The (010) surface of MgCdZn2O4 (Cm) (6.7 Å film) was studied in HSE06@PBE, where its calculated E_gap equals 3.02 eV.
A 2D slab of antimony orthophosphate (P21/m) (number of layers: 2) was studied in r2SCAN+rVV10, where its calculated E_gap equals 4.60 eV.
Within HSE06@PBE, GaAlN2 (P3m1) is found to have a calculated E_gap of 4.10 eV.
The (11-20) surface of MgZn2O3 (P3m1) (9.8 Å film) was studied in HSEsol, where its calculated E_gap equals 3.12 eV. In the lab, MgZn2O3 (alloy, P63mc) shows a band gap of 3.99 eV (film, optical transmission).
TaMn (100) (Cmmm) (11.1 Å thick film) was studied in PW91 (remark: doubtful), where its calculated E_gap equals 0.00 eV.
Within HSE06, B2 caesium hydride (110) (10.9 Å thick film) is found to have a calculated E_gap of 2.66 eV. In the lab, CsH (Fm-3m) shows a band gap of 4.4 eV (at zero pressure).
scrutinyite-type tin(IV) oxide was studied in rSCAN, where its calculated E_gap equals 2.06 eV. Experimentally, SnO2 (Pbcn) has a band gap of 3.74 eV (film, optical transmission).
A sheet of SnSSe was studied in PBE, where its calculated E_gap equals 0.97 eV.
Within PBE, In2GaAl2P5 (11-20) (R3m) (8.0 Å thick film) is found to have a calculated E_gap of 1.43 eV.
BiSb3Te6 (Cm) was studied in r2SCAN (remark: doubtful: the gap is so narrow that the bands may be crossed or inverted), where its calculated E_gap equals 0.13 eV. Measurements on BiSb3Te6 (alloy, R-3m) find a band gap of 0.17 eV (FTIR absorption edge).
Within PBE+D3, a 2D slab of Bi2Sb2Se3Te3 (C2/m) (1 layer thick) is found to have a calculated E_gap of 0.79 eV.
Within HSE06@PBE, Al2InB3N6 (Cm) is found to have a calculated E_gap of 3.65 eV.
Within LDA, Mg4HgSSe4 (Cm) is found to have a calculated E_gap of 0.66 eV.
Within r2SCAN, PbCdSe2 (Pmn21) is found to have a calculated E_gap of 0.97 eV.
α-cristobalite silicon(IV) oxide (100) (P41212) (7.5 Å thick film) was studied in HSE06, where its calculated E_gap equals 7.58 eV. In experiments on bulk SiO2 (amorphous, fused silica), the band gap is 9.0 eV (298 K).
Within PW91, the (001) surface of Al2Cu (Immm) (8.3 Å film) is found to have a calculated E_gap of 0.00 eV. Experiment gives bulk Al2Cu (Al2Cu type, I4/mcm) a band gap of 0 eV (a metal, no gap).
Within r2SCAN, zinc-blende niobium(III) nitride (110) (F-43m) (6.7 Å thick film) is found to have a calculated E_gap of 0.00 eV. When bulk NbN (Fm-3m) is measured, the band gap is 0 eV (a metal, no gap).
InGaSSe (P3m1) was studied in LDA, where its calculated E_gap equals 0.47 eV.
Within PBE+D3(BJ), MgZnSi2N4 (Pc) is found to have a calculated E_gap of 3.37 eV.
Within HSE06, CsRbClI (11-20) (R3m) (5.1 Å thick film) is found to have a calculated E_gap of 4.66 eV.
Within PBEsol, the (11-20) surface of InGaSbAs (R3m) (10.8 Å film) is found to have a calculated E_gap of 0.56 eV.
Within HSE06@PBE, the (11-20) surface of α-LiAlO2 (R-3m) (5.7 Å film) is found to have a calculated E_gap of 5.17 eV.
Within LDA, Ti4Fe5CoGa2 (Amm2) is found to have a calculated E_gap of 0.00 eV.
Within PW91, the (11-20) surface of Sn2STe (R-3m) (6.4 Å film) is found to have a calculated E_gap of 0.00 eV.